When zinc-blende GaSb is calculated with PBEsol (remark: doubtful), the elastic stiffness constant C11 is 70.17 GPa and the elastic stiffness constant C12 is 31.16 GPa. As measured, GaSb (F-43m) has a C11 of 88.5 GPa (ZnS type, single crystal, adiabatic) and a C12 of 40.33 GPa (cubic, single crystal, 298 K).

We ran PBEsol on tetragonal SrTiO3 (I4/mcm, no. 140) and found that its V/N is 12 A^3/atom. Experimentally, it has a volume of 11.84 Å³/atom (diffraction).

We ran r²SCAN on the (100) surface of Ga2AlNP2 (Imm2, no. 44) (7.3 Å thin film) and found that its ionization energy is 5.4 eV.

When a neutral S-on-Pt antisite in a sheet of PtS2 (36-atom cell) is calculated with revPBE, the E_vac − E_CBM is 4.6 eV.

We ran PBEsol on ZrN (P6_3/mmc, no. 194) (remark: doubtful) and found that its average electron speed at the Fermi level is 4.751 10⁵ m/s.

We ran LDA on the (001) surface of FeSiO3 (C2/c) (9.9 Å film) (remark: doubtful: it includes the strain energy of another functional's geometry) and found that its surface energy per unit area is 1.7 J/m^2.

We ran r²SCAN on VW2N3 (Amm2, no. 38) and found that its DOS within ~0.4 eV of EF is 0.486 states/eV per atom.

We ran PBE on a neutral In-on-Ga antisite in InGaO3 (R32) (40-atom cell, from the pure elements) and found that its energy of formation is 0.7 eV.

We ran rev-vdW-DF2 on CrPI (R3m, no. 160) and found that its V/N is 22 A^3/atom.

When the (001) surface of rock-salt SnTe (Fm-3m) (19.2 Å film) is calculated with SCAN, the ionization energy is 4.2 eV.

We ran PBEsol on the (10-10) surface of HfZr2CN2 (P-3m1, no. 164) (5.6 Å thin film) and found that its average nearest-neighbor distance is 2.082 Å, its film thickness (nucleus to nucleus) is 4.237 Å and its min. internuclear distance is 2.021 Å.

We ran MACE-MPA-0 (machine-learned potential) on NbW4 (I4/mmm) and found that its E_form is -0.1 eV/atom.

We ran LDA on the (110) surface of stishovite (SiO2) (12.0 Å thin film) and found that its E_vac − E_CBM is 4.4 eV. Experimentally, SiO2 (amorphous) has an electron affinity of 0.9 eV (300 K, approximate).

We ran PBE+D3(BJ) on a sheet of NbWS2Se2 (Cm) (1 layer) and found that its average nearest-neighbor distance is 2.464 Å, its thickness t measured between outermost atomic centres is 3.269 Å, its unit cell dimension a is 3.307 Å and its b is 5.738 Å.

We ran r²SCAN+SOC on the (111) surface of TiGa3 (Pm-3m, no. 221) (9.1 Å thin film) and found that its DOS within ~0.2 eV of EF is 0.320 states/eV per atom.

When Hf2ZrC3 (Immm) is calculated with MACE-MPA-0 (machine-learned potential), the V/N is 13 A^3/atom.